Calculated properties

When Co7Mo3Ti3 [R3m] is calculated with GGA-PBEsol, the a-axis length is 4.684 Å and the cell parameter along the c axis is 25.22 Å. When the (100) face of CdPb3Te4 [C2/m] (thickness t = 14.6 Å) is calculated with GGA-PBEsol, the theoretical lowest direct bandgap is 0.808 eV. When the (010) face of Sc2InBN4 [Cm] (thickness t = 6.9 Å) is calculated with GGA-PBEsol (remark: doubtful: the cells may differ in a second way, such as a distortion that only some of them made, so their differences needn't come from the stated change), the CBM depth below vacuum is 2.6 eV. We ran optB88-vdW on CoNi [R-3m] and found that its formation enthalpy is 0.0 eV/atom. We ran GGA-PBE on a sheet of BiNaCl4 and found that its IP is 7.5 eV. We ran GGA-PBE on the (110) face of BiPdHf [I4mm] (thickness t = 7.2 Å) and found that its average nearest-neighbor distance ⟨d_NN⟩ is 2.809 Å, its geometric slab thickness excluding atomic radii is 5.014 Å and its minimum distance between any two atoms is 2.634 Å. When the (100) face of Sn8CuAu [C222] (thickness t = 6.7 Å) is calculated with revPBE (remark: doubtful: it includes the strain energy of another functional's geometry), the surface formation energy is 0.4 J/m^2. We ran GGA-PBEsol on GaIn2P3 [Cmc21] and found that its formation enthalpy is -0.3 eV/atom. When a neutral vacancy on the aluminum sublattice in Al2InSb3 [I-4m2] (30 atoms/cell) is calculated with GGA-PBEsol, the average outward breathing displacement of the defect's nearest neighbours is -0.370 Å and the maximum host-atom displacement is 0.439 Å. We ran revPBE on rutile GeO2 [P42/mnm] (remark: doubtful: it includes the strain energy of another functional's geometry) and found that its formation enthalpy is -1.4 eV/atom. In the lab, it shows a formation enthalpy of -580 kJ/mol, or -2 eV/atom (α, tetragonal). When Ge2SSe [P21/m] is calculated with HSE06@PBE, the theoretical lowest direct bandgap is 1.614 eV. In the lab, Ge2SSe (alloy, Pnma) shows a smallest direct gap of 1.38 eV (polarised absorption and photoreflectance). When the (10-10) face of VZr2N3 [P-3m1] (thickness t = 8.1 Å) is calculated with GGA-PBEsol (remark: doubtful), the density of states N(E) averaged over approximately E_F ± 0.2 eV is 0.511 states/eV per atom. We ran GGA-PBE on SrCa3 [Pm-3m] and found that its density of states N(E) averaged over approximately E_F ± 0.4 eV is 1.221 states/eV per atom, its direction-averaged Drude plasma frequency is 3.325 eV, its direction-averaged ρλ is 14.04 10⁻¹⁶ Ω m² and its ΔE_mix vs. Fm-3m Ca and Fm-3m Sr is 13.95 meV atom⁻¹. When a neutral vacancy on the chromium sublattice in CrSBr [Pmmn] (36 atoms/cell) is calculated with r²SCAN+rVV10, the net magnetic moment of the simulation cell (spin only) is 30 μB and the maximum local spin moment is 2.773 μB. We ran RPBE on a neutral magnesium-on-zinc antisite defect in Zn4MgO5 [I-4] (40 atoms/cell) and found that its theoretical largest energy gap near the Fermi level is 1.409 eV and its theoretical HOMO-LUMO gap is 1.409 eV. Experiment gives Mg0.2Zn0.8O (wurtzite, P63mc) a band gap of 3.58 eV (film, 300 K, UV-Vis transmittance and reflectance). We ran GGA-PBEsol on the (11-20) face of GaAgSeTe [P3m1] (thickness t = 9.6 Å) and found that its CBM depth below vacuum is 4.5 eV. We ran HSE06 hybrid DFT on TiO2 [Pnma] and found that its theoretical lowest direct bandgap is 4.688 eV. As measured, TiO2 (anatase, I41/amd) has a smallest direct gap of 3.98 eV (experiment quoted from earlier work). We ran GGA-PBEsol on nitratine (NaNO3) and found that its theoretical largest energy gap near the Fermi level is 3.003 eV and its theoretical HOMO-LUMO gap is 3.003 eV. We ran r2SCAN meta-GGA on a sheet of TiHf2S6 [C2/m] (thickness of 2 layers) and found that its CBM depth below vacuum is 5.7 eV. We ran GGA-PBEsol on Sb4Te5Se [Cm] and found that its formation enthalpy is -0.1 eV/atom. When Ca substituting for Y in YHfC4 [Pmmm] (16.7% Ca) is calculated with GGA-PBE, the density of states N(E) averaged over approximately E_F ± 0.4 eV is 0.211 states/eV per atom. When VSnSe4 [P2/m] is calculated with GGA-PBE, the magnetic moment is 0.2 μB per atom. We ran PW91 on the (10-11) face of In [R-3m] (thickness t = 8.6 Å) (remark: doubtful) and found that its density of states N(E) averaged over approximately E_F ± 0.2 eV is 0.504 states/eV per atom. We ran r2SCAN meta-GGA on Ir2MgSi [Fm-3m] and found that its density of states N(E) averaged over approximately E_F ± 0.2 eV is 0.319 states/eV per atom and its average Fermi velocity is 3.593 10⁵ m/s.